Benchmark for La2RhIn8 (P4/mmm)

Lattice constant c: calculated: r2SCAN meta-GGA 12.44 Å; GGA-PBEsol 12.29 Å | expt.: 12.3 Å (powder X-ray diffraction of In-flux-grown crystals); 12.344 Å (293 K, diffraction)
Volume: calculated: r2SCAN meta-GGA 25.26 Å³/atom; GGA-PBEsol 24.36 Å³/atom; PET-OMat-S (machine-learned potential) 25.74 Å³/atom; SevenNet-l3i5 (machine-learned potential) 25.68 Å³/atom | expt.: 24.77 Å³/atom (293 K, diffraction)
Lattice constant a: calculated: r2SCAN meta-GGA 4.726 Å; GGA-PBEsol 4.674 Å | expt.: 4.691 Å (powder X-ray diffraction of In-flux-grown crystals); 4.698 Å (293 K, diffraction)